How well do first-principles methods describe NdCrAsO (P4/nmm)?

### Volume
| source | value | notes |
|---|---|---|
| DFT (r2SCAN) | 18.14 Å³/atom | calculated |
| expt. | 17.49 Å³/atom | 300 K, diffraction |